r2SCAN meta-GGA run on orthorhombic Cs2ZnGe3Te8 in P212121 finished: lattice constant a = 8.253 Å, lattice constant b = 13.649 Å, lattice constant c = 19.028 Å; vs experiment: a = 8.134, b = 13.114, c = 18.826 Å (293 K, diffraction, on the paper's own axes)